Calculated properties

Pb2SnTiO6 [Pmm2] was studied in r2SCAN+rVV10, where its effective mass of electrons equals 0.78 mₑ. Within r²SCAN, rock-salt HfC [Fm-3m] (-3% uniaxial strain along [001]) is found to have a cell volume per atom of 12.2 A^3/atom. MoNiSi [F-43m] was studied in PET-OMat-S (machine-learned potential), where its cell volume per atom equals 14.5 A^3/atom. Within GGA-PBEsol, hexagonal ScNi₆AsP₃ [P-6m2] (+1.2% uniaxial strain along [0001]) is found to have a mean density of states in a window of roughly ±0.4 eV centred on EF of 0.562 states/eV per atom. BaSi2 [P6/mmm] was studied in PBE+D3(BJ) (remark: doubtful: it includes the strain energy of another functional's geometry), where its total-energy difference E − E_Pnma equals 10.24 meV atom⁻¹. Ti2SiCN2 [P3m1] was studied in GGA-PBEsol, where its mean density of states in a window of roughly ±0.2 eV centred on EF equals 0.200 states/eV per atom. rhombohedral NiAgAl₂ [R3m] (+3% biaxial strain in the (0001) plane) was studied in GGA-PBE, where its mean density of states in a window of roughly ±0.2 eV centred on EF equals 0.538 states/eV per atom, its mean carrier speed at the Fermi energy equals 5.341 10⁵ m/s and its average in-plane stress (tensile positive) equals 4.384 GPa. InGaS2 [P-6m2] was studied in MACE-MPA-0+D3(BJ) (machine-learned potential), where its modulus of rigidity (Hill average) equals 19.95 GPa, its modulus of elasticity (Hill average) equals 49.43 GPa, its second-order elastic constant C11 equals 84.61 GPa, its second-order elastic constant C12 equals 28.70 GPa, its second-order elastic constant C13 equals 4.46 GPa and its second-order elastic constant C33 equals 54.14 GPa. Within MACE-MPA-0 (machine-learned potential), tetragonal Pb₂TiNbO₆ [P4/mmm] (-1.5% biaxial strain in the (001) plane) is found to have an energy relative to the unstrained structure of 5.525 meV atom⁻¹ and an average in-plane stress (tensile positive) of -4.567 GPa. Within GGA-PBEsol, SnGeSe2 [Pm] is found to have a Se-site bond length averaged over the 6 nearest neighbours of 2.917 Å. trigonal GaAl₂As₃ [P3m1] (+0.5% biaxial strain in the (0001) plane) was studied in r²SCAN, where its calculated lowest direct band-gap energy E_dir equals 1.513 eV. YSc2InN4 [R3m] was studied in DFT-LDA (remark: doubtful: it includes the strain energy of another functional's geometry), where its ΔHf equals -1.70 eV per atom. Within GGA-PBE, hcp Ca (started as Cmcm) is found to have a cell volume per atom of 41.0 A^3/atom. Measurements on Ca (Fm-3m) find a volume of 43.63 Å³/atom (299 K, diffraction). CaLaNi2O6 [Fm-3m] was studied in r²SCAN (remark: doubtful), where its mean density of states in a window of roughly ±0.2 eV centred on EF equals 0.206 states/eV per atom and its spin polarization around the Fermi energy equals 48.20 %. Within PET-MAD-S 1.6 (machine-learned potential), tetragonal ordered BaZr₀.₅Ti₀.₅O₃ [P4/mmm] (+2% biaxial strain in the (110) plane) is found to have an energy relative to the unstrained structure of 10.98 meV atom⁻¹ and an average in-plane stress (tensile positive) of 6.140 GPa. rhombohedral ordered MnZr₀.₅Ti₀.₅O₃ [R3] (+3.6% biaxial strain in the (0001) plane, other dimensions held) was studied in MACE-MPA-0 (machine-learned potential) (remark: not the ground state), where its energy relative to the unstrained structure equals 36.42 meV atom⁻¹ and its average in-plane stress (tensile positive) equals 12.00 GPa.